- α-Al2SrO4: r²SCAN B_0 87 GPa
- Au2BeSiTe4 [I-4]: r²SCAN shear modulus G 25 GPa, E-modulus 65 GPa
- AlInAg2Te4 [Pmn2_1]: HSE06 theoretical minimum direct band gap 1.09 eV
- HfZrB4 [P6/mmm]: r²SCAN shear modulus G 247 GPa, E-modulus 557 GPa; vs experiment: HfZrB4 (alloy, P6/mmm): Young's modulus = 528.2 GPa (98% dense, micro-indentation)
- Ge4Se3 [P-31m]: HSE06 total magnetic moment per atom 0.0 μ_B/atom
- Cu2AgPSe4 [Pmn2_1]: HSE06 theoretical minimum direct band gap 1.39 eV
- Ag2Zn2ThSiO12As2(11-1) surface [C2/c]: r²SCAN E_surf 0.8 J m-2
- BeTcSc2 [Fm-3m]: r²SCAN volume per atom 16 Å^3/atom
- ThWBeB3 [Pbam]: HSE06 theoretical band-gap energy 0.0 eV
- ZrSr6O8 [Fm-3m]: a fit to the RPA's screening (on r2SCAN's bands) range-separation parameter μ 1.36 Å⁻¹
- Ba2AuP [Fm-3m], temperature: 300: Boltzmann equation in r2SCAN+rVV10 κ_l,avg (300 K, phonon BTE, r2SCAN) 1.27 W m⁻¹ K⁻¹, κ_lat along the lowest-conductivity axis (T = 300 K, BTE, r²SCAN) 1.27 W m⁻¹ K⁻¹, max-to-min anisotropy ratio of the phonon thermal conductivity at 300 K from r²SCAN BTE calculations 1.00, average relative linewidth ⟨Γ/ω⟩ at 300 K from the r2SCAN phonon Boltzmann equation 3.52 %, proportion of κ_L due to wave-like phonon tunnelling at 300 K (Boltzmann equation, r2SCAN) 7.85 %
- CoGd6Te2 [P-62m]: r²SCAN B_0 56 GPa
- WAl2O6 [P4_2/mnm]: r²SCAN volume per atom 10 Å^3/atom
- Nb2ScN2H [P-3m1]: r²SCAN volume per atom 11 Å^3/atom
- Ba3Ge(021) surface [Cmcm]: r2SCAN+rVV10 workfunction 2.1 eV
- SrHg4Cd [P-6], (12-30) surface: r²SCAN E_surf 0.5 J m-2
- RbAg3Au2 [P6/mmm], pair: Ag Au: PET-MAD scaled to r2SCAN, in a cluster expansion on structures that the potential relaxed and DFT didn't order–disorder transition temperature from an MLIP-based cluster expansion scaled to DFT 170 K, complete disordering temperature (MLIP-based cluster expansion, scaled to DFT) 560 K, fractional antisite occupancy at 1000 K from a cluster expansion fitted to a machine-learning interatomic potential and scaled to DFT 57 %, E_ord (MLIP-CE, scaled to DFT) 11 meV/atom
- Zn7MgSe8 [F-43m]: full matrix elements in PBEsol, on HSE06's bands μ_n computed using full matrix elements 630 cm²/(V s)
- Th3Ge2 [P4/mbm]: r²SCAN total magnetic moment per atom 0.0 μ_B/atom
- Ta4CoLiK6O12F6(0001) surface [P-3m1], nonmagnetic calculation: r2SCAN+rVV10 ionization potential 4.0 eV
- U2PbO2 [I4/mmm]: r²SCAN maximum atomic magnetic moment μ_max 2.08 Bohr magnetons, magnetisation μ_0M 0.00 T, magnitude of the spin polarisation of the Fermi-level density of states 0.00 %
- Ga8Sr4Ge15 [R3]: r2SCAN+rVV10 D_calc 5.46 g cm⁻³, formation energy ΔE_cp relative to the most competing phases -6 meV/atom, E_coh 3.78 eV per atom; vs experiment: Ga8Sr4Ge15 (Pm-3n): density = 5.4 g/cm³ (X-ray density from lattice parameters)
- MoCr2O6 [P4_2/mnm], double counting: following, bands: r2scan, kelvin: 600, wavelength: 633: r2SCAN+DMFT at 600 K with no U on the anions, paramagnetic, at long wavelengths long-wavelength index of refraction from dynamical mean-field theory 2.92
- K3Bi2InS6 [R3m]: r2SCAN+rVV10 theoretical band-gap energy 0.2 eV
- PtSiS [Pbca]: r2SCAN+rVV10 B_0 159 GPa
- MgAg2SiTe4 [Pmn2_1]: r²SCAN volume per atom 31 Å^3/atom
- Cu3Pd3NiH3 [I4mm]: r2SCAN+rVV10 volume per atom 10 Å^3/atom
- Sn4Pt4HfLu3(102) surface [I-42m]: r²SCAN E_surf 1.4 J m-2
- HfZrO [P21/c], (302) surface: r²SCAN workfunction 3.2 eV